Computed values

In the lab, In6S7 (P21/m) shows a band gap of 0.93 eV (optical band-edge spectroscopy).
Task: estimate the HSE06 with spin-orbit coupling result for monoclinic hexaindium heptasulfide (In₆S₇) (P2₁/m).
Answer: calculated band gap Eg 0.69 eV

Task: estimate the r²SCAN+U result for trigonal BaGeTeO₆ (P312).
Answer: atomic volume 14.7 Å³ per atom

Q: What does DFT (r2SCAN) give for tetragonal Zr₂Cd₃ (I4/mmm) (spin-orbit: if heavy)?
A: The Allen–Dynes logarithmic average frequency is 9.3 meV, the London magnetic penetration depth of the defect-free crystal (r2SCAN plus any SOC correction) is 52 nm, the clean-limit coherence length (r2SCAN, with any SOC correction) is 211 nm, the relative spread of the superconducting gap over the Fermi surface (r2SCAN, with any SOC correction) is 90 % and the product λ⟨ω²⟩ of EPC constant and mean square phonon frequency in r2SCAN, with any SOC correction is 131 meV².

Q: What does DFT (r2SCAN) give for orthorhombic CeRuC₂ (Cmcm)?
A: The bulk modulus B is 180 GPa.

Q: What does DFT (r2SCAN) give for cubic BaCd (Pm3̄m)?
A: The bulk modulus B is 22 GPa.

Task: estimate the DFT (r2SCAN) result for SrNiO3 (Pm-3m).
Answer: shear modulus 71 GPa and Young modulus 186 GPa

Q: What does hybrid DFT (HSE06) give for rhombohedral strontium uranate (SrUO₄) (R3̄m)?
A: The calculated minimum direct band gap is 4.00 eV, the density is 7.97 g/cm3 and the decomposition energy (negative if stable) is 26 meV per atom.

Q: What does DFT (r2SCAN) give for tetragonal cesium hydrosulfide (CsSH) (I4/m)?
A: The magnetic moment per atom is 0.00 μB per atom.

Q: What does hybrid DFT (HSE06) give for hexagonal Hf₂InN (P6₃/mmc)?
A: The κ-weighted median phonon MFP (HSE06, BTE, 300 K) is 43.6 nm and the Γ_4ph/Γ_total of heat-carrying modes (300 K, BTE, HSE06) is 13.7 %.

Task: estimate the strained cells' stresses (r²SCAN) result for monoclinic La₂HgS₄ (C2/m).
Answer: longitudinal elastic constant supplied to AMSET 69 GPa

Task: estimate the DFT (r2SCAN) result for orthorhombic SmNbB₄(110) surface (Cmmm).
Answer: WF 4.02 eV

Task: estimate the r²SCAN+rVV10 result for tetragonal Sc₅Sb₄S (I4/m).
Answer: shear modulus 47 GPa and Young modulus 117 GPa

Task: estimate the r²SCAN with independent particles and HSE06's gap, at long wavelengths result for STAS (Sr₃Al₃TaSi₂O₁₄) (gap: HSE06, wavelength: 470, thickness: 500).
Answer: index of refraction n(λ → ∞) at the independent-particle level 1.721 and zero-frequency birefringence at the independent-particle level 0.018

Q: What does DFT (r2SCAN) give for tetragonal Zr₂ZnSb₃ (P4̄m2)?
A: The magnetic moment per atom is 0.00 μB per atom.

Task: estimate the r²SCAN+rVV10 result for orthorhombic CaAg₂GeSe₄ (I222).
Answer: density 5.49 g/cm3, decomposition energy (negative if stable) 45 meV per atom and cohesion energy 3.64 eV/atom

Task: estimate the the bands' velocities (r²SCAN, with PBEsol's spin-orbit correction) result for Pd2Te3 (R-3m).
Answer: plasma frequency ωp (r²SCAN, with any spin-orbit correction) 4.05 eV